DFT results

* CdMgS2 (Cm, no. 8): DFT (PBEsol) mean atomic volume 23.6 Å³/atom
* (11-20) In5P3Sb2 surface (R3m, no. 160), 8.7 Å thick layer: DFT (PBE) electron affinity χ 3.87 eV
* NbTaLi2O6 (R3, no. 146), neutral Va_Ta defect, calculated in a cell of 40 atoms: AM05 total magnetic moment per cell 5 μ_B, highest spin moment of any atom 0.965 μ_B
* h-WO3 (P6/mmm, no. 191): HSEsol calculated minimum direct energy gap 2.399 eV [expt.: WO3 (P21/c): smallest direct gap = 3.5 eV (direct optical gap, photoelectrochemical)]
* WGe2 (I4/mmm, no. 139), Bi_Ge defect, on 1 of 18 sublattice sites: revTPSS (remark: doubtful: it includes the strain energy of another functional's geometry) substitutional energy 2.68 eV
* MoWSTe3 (C2/m, no. 12), sheet, 1-layer slab: rVV10 ΔEf -0.15 eV per atom
* InAlN2 (I-42d), neutral Al-on-In antisite, 32-atom cell: DFT (PBEsol) calculated largest Eg near the Fermi energy 1.499 eV, calculated energy separation between the highest filled and lowest empty states 1.499 eV [expt.: Al0.5In0.5N (alloy, wurtzite, P63mc): optical gap = 2.56 eV (film, sputtered on sapphire, degenerate n-type 10^20-10^21 cm-3, Burstein-Moss shifted)]
* wurtzite ZnO (P63mc): DFT (PBEsol) mean atomic volume 11.9 Å³/atom [expt.: volume = 11.80 Å³/atom (diffraction)]
* NbS2Br2 (P-1, no. 2), sheet, 1-layer slab: rev-vdW-DF2 electron affinity χ 4.19 eV
* GaAlSc2O6 (R3, no. 146): DFT (PBE) mass density 4.446 g/cc, mean nearest-neighbour distance 1.955 Å, lattice parameter a 5.171 Å, c-axis lattice parameter 13.68 Å, mean nearest-neighbour (NN) distance of aluminum for a coordination number of 6 1.953 Å, mean nearest-neighbour (NN) distance of gallium for a coordination number of 6 2.046 Å
* VSe2 (P-3m1), sheet, 4 layers: HSE03 (remark: not the ground state; doubtful: this k-mesh is coarse for a metal) work function Φ 5.25 eV [expt.: VSe2 (P-3m1): work function = 5 eV (film, 1 layer, 300 K, synchrotron photoemission)]
* Mg3ZnO4 (Cmmm), neutral O vacancy (next to 4 Mg and 2 Zn), 32-atom cell: HSE06@PBE calculated largest Eg near the Fermi energy 3.265 eV, calculated energy separation between the highest filled and lowest empty states 3.265 eV
* Ge2ZrTiO6 (I4mm): DFT (PBEsol) calculated band gap 1.48 eV
* GaInAs2 (P1, no. 1), neutral Va_As defect (site 2 of 6), 24-atom supercell, elemental reference states: DFT (r2SCAN) defect formation enthalpy ΔHf 2.89 eV
* Fe3InO4Cl4, sheet: DFT (PBE) (remark: not the ground state) net magnetization 1.14 μB/atom
* ScZn2Te3H (P-6m2), (11-20) surface, 9.7 Å film: DFT (PBEsol) film thickness t from the outermost nuclear positions 9.532 Å, shortest interatomic distance 1.935 Å
* AlNiCoTi (P4mm, no. 99), W_Ti defect, 25% W doping: DFT (PBE) lattice parameter a 2.766 Å, c-axis lattice parameter 6.569 Å, mean dopant–neighbour distance over the 14 closest atoms 2.761 Å, relative change in volume per atom -1.720 %
* (10-10) L11 CuNi surface, 4.3 Å thick layer: DFT (PBEsol) work function Φ 4.95 eV
* (111) Si surface, H-terminated 18.9 Å slab: DFT (PBEsol) electron affinity χ 3.94 eV
* Sn2Si4C5Ge (Pm), neutral Si vacancy (site 4 of 4), 24-atom cell: DFT (PBE) electronic DOS in a window of about ±0.4 eV centered on the Fermi energy 0.223 states/eV per atom
* ZrSnS4 (Imma), (110) surface, 10.3 Å film: DFT (PBEsol) mean nearest-neighbour distance 2.449 Å, film thickness t from the outermost nuclear positions 8.653 Å, shortest interatomic distance 2.394 Å
* CdMg3S4 (R3m, no. 160), neutral Va_Cd defect, (111)-oriented, in-plane biaxial strain of -1.5%, supercell size 32 atoms: DFT (PBEsol) total magnetic moment per cell 2 μ_B, highest spin moment of any atom 0.244 μ_B
* Al3As2Sb (Imm2, no. 44): DFT (PBEsol) shear sound speed (polycrystalline) 2.998 km/s, θD from elastic constants 340.4 K
* monoclinic InSe (C2/m), sheet, 1 layer: PBE+D3 IP 5.48 eV
* W3Mo (P21/m), (010) surface, 6.7 Å film: PET-OMAD-S (machine-learned potential) surface energy per unit area 3.42 J/m2
* GaInSe2 (P3m1, no. 156), sheet, 2 monolayers: DFT (LDA) me* 0.13 m_0
* Hf3Si3P8 (Imm2, no. 44), Ta_Hf defect (site 1 of 2), on 1 of 6 sublattice sites: DFT (r2SCAN) electronic DOS in a window of about ±0.4 eV centered on the Fermi energy 0.313 states/eV per atom
* γ-TiCu (P4/nmm), (100) surface, 7.8 Å film: DFT (PBE) mean nearest-neighbour distance 2.583 Å, film thickness t from the outermost nuclear positions 6.162 Å, shortest interatomic distance 2.535 Å
* (110) InSb surface, 13.9 Å thick layer: SCAN electron affinity χ 4.02 eV [expt.: electron affinity = 4.59 eV (single crystal, (110) face, photoelectric threshold minus gap)]
* trigonal Te: DFT (r2SCAN) calculated band gap 0.52 eV [expt.: band gap = 0.33 eV (298 K)]
* CdO (Fm-3m, no. 225), neutral Va_Cd defect, 32-site supercell, μ_O at the O-rich limit: r²SCAN+D4 (remark: doubtful: it includes the strain energy of another functional's geometry) defect formation enthalpy ΔHf 2.14 eV
* (010) PdPtSi2 surface (Pmc21, no. 26), 6.1 Å thick layer: PET-OMAD-S (machine-learned potential) surface energy per unit area 2.12 J/m2